Calculated properties

orthorhombic CZSiS, (001) plane strained biaxially by +0.75% / r2SCAN / volume: 18 Å³/atom; vs experiment: unstrained Cu2ZnSiS4 (Pmn21): volume 18.26 Å³/atom (296 K, diffraction)
tetragonal AsLa2Se (No. 123) / LDA / volume: 27 Å³/atom
orthorhombic AlGaLaZn2 (No. 44) / r2SCAN / volume: 20 Å³/atom
hexagonal Co2Cu3Ti3 (No. 189) / PBEsol / volume: 13 Å³/atom
FrBiF6 (R-3) / HSE06 / volume: 22 Å³/atom
BaPdSbO6 (P312) / HSE06 / volume: 15 Å³/atom
Ir3Co2 (I4/mmm) / PET-OMat-S (machine-learned potential) / volume: 13 Å³/atom
monoclinic AuGeNaSe2 (No. 13) / r2SCAN / volume: 26 Å³/atom
monoclinic S2Sb3ScSe2Te2 (No. 8) / rVV10 / volume: 28 Å³/atom
tetragonal AsBiCa2K2 (No. 99), (001) plane strained biaxially by +1.5% / r2SCAN / volume: 38 Å³/atom
D019 Co3W, (10-10) plane strained biaxially by +1.5% / EAM (force field) / volume: 12 Å³/atom; vs experiment: unstrained Co3W (P63/mmc): volume 11.69 Å³/atom (diffraction)
tetragonal AgAsO4Zn (No. 82), (001) plane strained biaxially by +0.75% / MACE-MPA-0 (machine-learned potential) / volume: 16 Å³/atom
tetragonal Au5SbZr (No. 123) / mBEEF / volume: 20 Å³/atom
orthorhombic tin(II) sulfide (No. 62) / LDA (remark: doubtful: it relaxed to a cell whose proportions differ from the given one's by over 8%) / volume: 23 Å³/atom; vs experiment: volume 24.31 Å³/atom (diffraction)
trigonal Ag2BaS2 (No. 164) / r2SCAN / volume: 24 Å³/atom; vs experiment: volume 23.97 Å³/atom (diffraction)
triclinic Br4I2InNaSr2 (No. 1) / PBEsol / volume: 38 Å³/atom
trigonal C4HfSi2W (No. 156) / r2SCAN / volume: 12 Å³/atom
monoclinic Bi2Ni (No. 12), ε_[001] = +2.4%, uniaxial / r2SCAN / volume: 24 Å³/atom
orthorhombic Cl4SSc4Se3 (No. 42) / r2SCAN+D3(BJ) / volume: 24 Å³/atom
CaAuLi (Imm2) / r2SCAN+SOC / volume: 22 Å³/atom
tetragonal BaNO2Ta (No. 99) / PBEsol / volume: 14 Å³/atom
rhombohedral BiInSSn (No. 160) / PBEsol / volume: 31 Å³/atom
C15 Ir2Y (No. 227) / rMS-RPBEl / volume: 18 Å³/atom; vs experiment: volume 17.75 Å³/atom (diffraction)
triclinic Ge3HfMg4O12 (No. 2) / r2SCAN / volume: 10 Å³/atom